With PBEsol, we obtain for sinoite (disilicon dinitride oxide) (-1.5% biaxial strain in the (010) plane) a cell parameter a of 8.797 Å, a lattice parameter b of 5.558 Å, a unit cell dimension c of 4.795 Å, a crystal density of 2.839 g/cc, an average nearest-neighbor distance of 1.663 Å and a shortest O nearest-neighbour distance of 1.627 Å. Experimentally, Si2N2O (Cmc21) has a = 8.843, b = 5.473, c = 4.835 Å (diffraction, on the paper's own axes). Experimentally, unstrained Si2N2O (orthorhombic, Cmc21) has a density of 2.81 g/cm³ (theoretical density).
Calculations on tetragonal ZnPbNa2Br6 in P4/mmm, no. 123 (at 1.5 GPa) with PBE yield a cell parameter a of 5.629 Å, a unit cell dimension c of 10.75 Å, a crystal density of 3.888 g/cc, an average nearest-neighbor distance of 2.806 Å and a ⟨dNN⟩ (Na site, 12-fold coordination) of 3.893 Å.
Calculations on orthorhombic Ga2EuB2O7 in Cmcm, no. 63 with PBE+U yield a cell parameter a of 11.89 Å, a lattice parameter b of 8.439 Å and a unit cell dimension c of 5.818 Å.
With LDA, we obtain for cubic ordered Cd0.75Hg0.25Te in P-43m, no. 215 a cell parameter a of 6.431 Å, a crystal density of 6.544 g/cc, an average nearest-neighbor distance of 2.783 Å, a shortest Te nearest-neighbour distance of 2.781 Å and a longest Te bond length in the first coordination shell of 2.796 Å.
With LDA, we obtain for tetragonal ordered In0.5Ga0.5N in P-4m2, no. 115 a cell parameter a of 3.308 Å, a unit cell dimension c of 4.746 Å, a crystal density of 6.794 g/cc and an average nearest-neighbor distance of 1.997 Å.
Calculations on tetragonal Al2NiCo in P4/mmm, no. 123 (+3% biaxial strain in the (001) plane) with PBEsol yield a cell parameter a of 2.912 Å, a unit cell dimension c of 5.539 Å, a crystal density of 6.067 g/cc, an average nearest-neighbor distance of 2.476 Å, a shortest Ni nearest-neighbour distance of 2.493 Å and a longest Ni bond length in the first coordination shell of 2.493 Å.
With PBEsol, we obtain for orthorhombic Ru6YLaSi4 in Pmmm, no. 47 a cell parameter a of 3.621 Å, a lattice parameter b of 5.544 Å, a unit cell dimension c of 9.580 Å, a crystal density of 8.172 g/cc, an average nearest-neighbor distance of 2.542 Å and a shortest Si nearest-neighbour distance of 2.407 Å.
With PBE, we obtain for trigonal Be3CdS2Se2 in P3m1, no. 156 (at 8 GPa) a cell parameter a of 3.552 Å, a unit cell dimension c of 12.26 Å, a crystal density of 4.481 g/cc, an average nearest-neighbor distance of 2.164 Å and a ⟨dNN⟩ (Be site, 4-fold coordination) of 2.147 Å.